Computed values

| compound | symmetry | experimental value | functional | result |
|---|---|---|---|---|
| LiK$_2$AgO$_2$ | #139 | - | HSE06 hybrid DFT | formation energy -1.1 eV atom⁻¹ |
| NaRhBr$_6$ | #148 | - | DFT-LDA | electronic DOS in a window of about ±0.2 eV centered on the Fermi energy 0.934 states/eV per atom |
| Mg$_7$ZnO$_8$ | #65 | - | r2SCAN meta-GGA | formation energy -2.9 eV atom⁻¹ |
| VCoSi | #216 | - | r2SCAN meta-GGA | theoretical minimum direct band gap 1.378 eV |
| NbRu | #65 | NbRu (P4/mmm): volume = 15.21 Å³/atom (diffraction) | MACE-MPA-0 (machine-learned potential) | average volume per atom 16 Å³/atom |
| InB$_3$AsBi$_3$ | #38 | - | MACE-MPA-0 (machine-learned potential) | formation energy 0.6 eV atom⁻¹ |
| Hf$_2$PdPt$_5$ | #139 | - | PET-OMAD-S (machine-learned potential) | bulk modulus B 221 GPa |
| HfCo$_3$B | #221 | - | mBEEF | formation energy -0.4 eV atom⁻¹ |